Computed values

crystal	space group	system	method	remark	result	experiment
Cr3Ni5	Cmmm	Cu substituting for Ni (site 1 of 3), 1 in 20	DFT-PBEsol	doubtful	electronic DOS in a window of about ±0.4 eV centered on the Fermi energy 1.212 states/eV per atom; degree of spin polarisation around E_F 34.23 %; total spin moment m_s of the cell 8.371 μ_B; highest spin moment of any atom 1.649 μ_B	-
CoCu2Al	#160	-	PET-OMat-S (machine-learned potential)	-	Voigt–Reuss–Hill shear modulus 50.53 GPa; VRH Young's modulus 134.8 GPa; elastic constant C11 213.3 GPa; elastic constant C12 100.7 GPa; elastic constant C13 84.55 GPa; elastic constant C33 252.0 GPa	-
Ag2InSe2S	#9	(010)-oriented surface, 12.5 Å thick	r2SCAN+D3(BJ)-ATM	-	electronic DOS in a window of about ±0.2 eV centered on the Fermi energy 0.648 states/eV per atom	-
AgSnMnTe3	P21/m	(100) surface, 15.1 Å film	HISS	-	electronic DOS in a window of about ±0.2 eV centered on the Fermi energy 0.227 states/eV per atom; degree of spin polarisation around E_F 83.55 %; highest spin moment of any atom 4.444 μ_B	-
Sc2Pt3IrGe4	#21	Al(Ge) (site 1 of 3), 1/12 substitution	DFT (LDA)	doubtful: it includes the strain energy of another functional's geometry	ΔE_sub -0.96 eV	-
trirutile-type MgBi2O6	-	As(Bi), doped with 6.25% arsenic	HISS+SOC	-	calculated largest eigenvalue gap in the neighborhood of the Fermi level 2.361 eV; calculated E_gap (HOMO-LUMO) 2.361 eV	undoped MgBi2O6 (trirutile, P42/mnm): band gap 1.66 eV (powder, UV-Vis diffuse reflectance)
Mg4PdAu2	R-3m	(0001) surface, 14.6 Å film	r2SCAN+SOC	-	electronic DOS in a window of about ±0.2 eV centered on the Fermi energy 0.345 states/eV per atom	-
L21 TiFe2Al	-	(110)-oriented surface, 6.1 Å thick	DFT-r2SCAN	doubtful	work function 4.54 eV	-
ZrCo5	#216	-	DFT (LDA)	-	electronic DOS in a window of about ±0.4 eV centered on the Fermi energy 1.476 states/eV per atom; degree of spin polarisation around E_F -66.72 %; highest spin moment of any atom 1.656 μ_B	-
ZrGeSiN4	#24	V(N) (q = 0) (4-fold site), supercell of 28 atoms	HISS	-	calculated E_gap (HOMO-LUMO) 1.154 eV; total spin moment m_s of the cell 1 μ_B; highest spin moment of any atom 0.084 μ_B	-
CaAuAl4Ge2	#166	-	DFT-PBEsol	-	electronic DOS in a window of about ±0.4 eV centered on the Fermi energy 0.200 states/eV per atom	-
BaAl2S4 (barium thioaluminate)	#125	-	SevenNet-l3i5+D3(BJ) (machine-learned potential)	without LO-TO splitting	ω_max(Γ) 495 1/cm	-
TaWAu	#129	(100)-oriented surface, 6.6 Å thick	r2SCAN+SOC	-	electronic DOS in a window of about ±0.2 eV centered on the Fermi energy 0.719 states/eV per atom	-
YSc3Zn8	#156	V(Zn) (q = 0) (site 4 of 4), supercell of 36 atoms	DFT-r2SCAN	-	electronic DOS in a window of about ±0.4 eV centered on the Fermi energy 0.725 states/eV per atom	-
Hf3Ni2Si3Ge	#8	-	DFT-PBEsol	-	V/N 14.9 Å^3/atom	-
indium antimonide-IV	#63	-	WC	-	electronic DOS in a window of about ±0.4 eV centered on the Fermi energy 0.352 states/eV per atom	-
In6As5Sb	#5	In(As) (q = 0) (site 4 of 5), supercell of 36 atoms	DFT-HSE06	doubtful: the moment doesn't fit the electron count, so bands are partly filled on this k-mesh	calculated E_gap (HOMO-LUMO) 0.000 eV; total spin moment m_s of the cell 1 μ_B; highest spin moment of any atom 0.154 μ_B	-
RbZnI3	C2/m	(001) surface, 5.8 Å film	DFT (LDA)	doubtful: it includes the strain energy of another functional's geometry	surface energy γ 0.10 J m-2	-
SnAs (tin arsenide)	#160	freestanding sheet, number of layers: 3	PBEsol+D3	-	ionization potential 4.66 eV	-
V4CrMn	#123	(110)-oriented surface, 8.1 Å thick	HSE12s	doubtful: it includes the strain energy of another functional's geometry	surface energy γ 3.37 J m-2	-
Rb4ZnCdPbSn	Cm	-	vdW-DF-cx	-	mixing energy relative to Rb4Zn2PbSn and Rb4Cd2PbSn in the Amm2 structure 2.588 meV per atom	-
ZrRuP (zirconium ruthenium phosphide)	#157	-	DFT-r2SCAN	doubtful: the average over energy may be far from the value at the Fermi level itself, and can even change the other way	electronic DOS in a window of about ±0.4 eV centered on the Fermi energy 0.481 states/eV per atom	-
Sn2La3BiPb2O12	#146	-	DFT-PBEsol	-	V/N 15.8 Å^3/atom	-
CdHg2Se2Te	Cmc21	-	r2SCAN+D3(BJ)-ATM	doubtful: it includes the strain energy of another functional's geometry	ΔH_f -0.35 eV atom⁻¹	-